Q: What does r²SCAN give for GaGeP (P3m1)?
A: The mass density is 4.54 g/cm³, the energy relative to competing phases is 29 meV atom⁻¹ and the cohesive energy (E<sub>coh</sub>) is 3.69 eV per atom.

Task: estimate the r²SCAN result for CaMg<sub>2</sub> (Fd-3m).
Answer: cell volume per atom 28.2 Å3/atom
Measurements on CaMg2 (P63/mmc) find a volume of 28.62 Å³/atom (diffraction).

Q: What does HSE06 give for La3Ga5O12 (C2)?
A: The formation energy per atom is -2.55 eV per atom.

Q: What does r2SCAN+rVV10 give for Sc<sub>4</sub>PtAu<sub>3</sub>Sn<sub>3</sub>Sb (R3m)?
A: The mass density is 9.07 g/cm³ and the cohesive energy (E<sub>coh</sub>) is 4.92 eV per atom.